Simulation summary

- Ge$_{3}$Si (P$\bar{6}$m2, #187): DFT (LDA) min. optical phonon freq. at Γ (imag. as negative) 52.37 1/cm
- SrGa2 (P6/mmm): DFT (r2SCAN) density of states N(E) averaged over approximately E$_{F}$ ± 0.2 eV 0.384 states/eV per atom, average electron speed at the Fermi level 6.091 10⁵ m/s
- SrAl$_{2}$ZrO$_{6}$ (R32, #155): DFT-PBEsol heat of formation -3.07 eV atom⁻¹
- bcc Fe (Im$\bar{3}$m, #229): DFT-PBEsol Debye temperature from elastic constants 516.7 K; vs measured: Debye temperature = 470 K (α)
- HfTaC$_{2}$ (P4/mmm, #123): DFT-PBE min. optical phonon freq. at Γ (imag. as negative) 157.4 1/cm
- δ′-Ti2N (I41/amd), -1.6% biaxial strain in the (001) plane: GFN1-xTB (tight binding) volume 12.1 Å³/atom; vs measured: unstrained Ti2N (I41/amd): volume = 12.58 Å³/atom (diffraction)
- Cu$_{3}$MnO$_{3}$ (P4$_{2}$/mnm, #136): DFT (r2SCAN) largest atomic spin magnetic moment 3.620 μ_B
- HfZrTiS6 (P3m1, #156): PBE+D3(BJ) ρ$_{calc}$ 4.593 g/cm3, ⟨d$_{NN}$⟩ 2.504 Å, length of lattice vector a 3.541 Å, unit-cell parameter c 16.97 Å, mean bond length between the S site and its 3 nearest neighbours 2.504 Å
- PbCdTe2 (P3m1): DFT-PBEsol calculated band-gap energy 0.79 eV
- LiInPI (R3m), on the lattice of LiInPBr: PBE+D3(BJ) calculated band-gap energy 0.41 eV
- Ta$_{2}$SiGe (Pmmm, #47): DFT-PBE density of states N(E) averaged over approximately E$_{F}$ ± 0.2 eV 0.433 states/eV per atom
- Cu$_{3}$NbTe$_{2}$S$_{2}$ (Cmm2, #35): MACE-MPA-0+D3(BJ) (machine-learned potential) (remark: without LO-TO splitting) highest optical phonon frequency at Γ 398 1/cm
- MnRuPtGa (F$\bar{4}$3m, #216): DFT-PBEsol net magnetic moment μ 1.01 μ_B/atom
- Sr$_{2}$MnFeO$_{6}$ (P4/mmm, #123): MACE-MPA-0 (machine-learned potential) volume 11.9 Å³/atom
- MgZnO$_{2}$ (Pmn2$_{1}$, #31), (001) plane strained biaxially by -0.8%: PET-OMat-S (machine-learned potential) volume 12.2 Å³/atom
- VW$_{2}$NbC$_{4}$ (Pmm2, #25), under 5 GPa: DFT (r2SCAN) density of states N(E) averaged over approximately E$_{F}$ ± 0.2 eV 0.631 states/eV per atom
- orthorhombic BeSiN$_{2}$: DFT-PBE calculated smallest direct gap 5.298 eV
- SrZrNi$_{2}$Sb$_{2}$ (R3m, #160): DFT-PBE ρ$_{calc}$ 6.630 g/cm3, ⟨d$_{NN}$⟩ 2.632 Å, length of lattice vector a 4.394 Å, first-shell ⟨d⟩ at the Zr site 2.398 Å
- AsCl$_{3}$ (P2$_{1}$2$_{1}$2$_{1}$, #19), [001] axis strained uniaxially by -2%: r2SCAN+D3(BJ) length of lattice vector a 4.184 Å, b 9.432 Å, unit-cell parameter c 11.10 Å, ρ$_{calc}$ 2.750 g/cm3, ⟨d$_{NN}$⟩ 2.190 Å, shortest Cl–X distance (X in the first shell) 2.186 Å; vs measured: AsCl3 (P212121): a = 4.296 Å (221 K, X-ray diffraction, on the paper's own axes)
- Si$_{4}$Ge$_{2}$As$_{3}$P$_{3}$, sheet: DFT-PBEsol calculated band-gap energy 1.62 eV
- Rb$_{4}$Si$_{2}$GeCS$_{2}$ (Cm, #8): PBE+D3 (remark: doubtful) orientationally averaged effective hole mass (harmonic average) 1.893 m0
- Eu$_{3}$Pd$_{7}$C$_{2}$ (R$\bar{3}$m, #166): PBE+U net magnetic moment μ 1.77 μ_B/atom
- MnCoPd3Pt3 (Pmm2): RPBE calculated band-gap energy 0.00 eV
- HfZrO4 (P-4m2), +1% biaxial strain in the (001) plane: DFT-PBEsol min. optical phonon freq. at Γ (imag. as negative) 72.48 1/cm
- Li$_{2}$TiWO$_{6}$ (Pmm2, #25): DFT-PBE volume 12.1 Å³/atom
- Mn$_{4}$HgGaO$_{7}$ (P6$_{3}$/mmc, #194): DFT (r2SCAN) largest atomic spin magnetic moment 4.490 μ_B
- bcc Ta: DFT-PBEsol density of states N(E) averaged over approximately E$_{F}$ ± 0.2 eV 1.306 states/eV per atom, average electron speed at the Fermi level 6.127 10⁵ m/s, Hill-averaged shear modulus G$_{H}$ 70.37 GPa, VRH-averaged elastic modulus E 189.8 GPa, elastic constant C$_{11}$ 291.1 GPa, elastic constant C$_{12}$ 168.5 GPa; vs measured: shear modulus = 69 GPa (0 K), Young's modulus = 185 GPa (bcc), C11 = 261 GPa (bcc, single crystal, 300 K, adiabatic), C12 = 154.46 GPa (cubic, single crystal, 298 K)
- WTiSSe$_{3}$ (P3m1, #156), (0001) plane strained biaxially by +2%: PBE+D3(BJ) calculated band-gap energy 0.00 eV
- Na$_{2}$TaNbO$_{6}$ (R3, #146), (0001) plane strained biaxially by +0.75%: DFT-PBE length of lattice vector a 5.423 Å, unit-cell parameter c 15.85 Å, ρ$_{calc}$ 5.132 g/cm3, ⟨d$_{NN}$⟩ 2.015 Å, shortest Na–X distance (X in the first shell) 2.399 Å, d$_{max}$ from Na to its first coordination shell 2.537 Å
- W$_{2}$SSe$_{3}$ (Pmn2$_{1}$, #31), (001) plane strained biaxially by -2.25%: PBE+D3(BJ) length of lattice vector a 3.175 Å, b 5.496 Å, unit-cell parameter c 12.77 Å, ρ$_{calc}$ 9.488 g/cm3, ⟨d$_{NN}$⟩ 2.459 Å, shortest W–X distance (X in the first shell) 2.394 Å
- cubic perovskite SrSnO$_{3}$: PET-OMAD-S (machine-learned potential) polycrystalline longitudinal elastic wave velocity v$_{l}$ 6.600 km s⁻¹, isotropic aggregate V$_{S}$ 3.812 km s⁻¹, Debye temperature from elastic constants 530.8 K
- wurtzite ZnO (P63mc), -1% uniaxial strain along [1-100]: PW91 min. optical phonon freq. at Γ (imag. as negative) 97.60 1/cm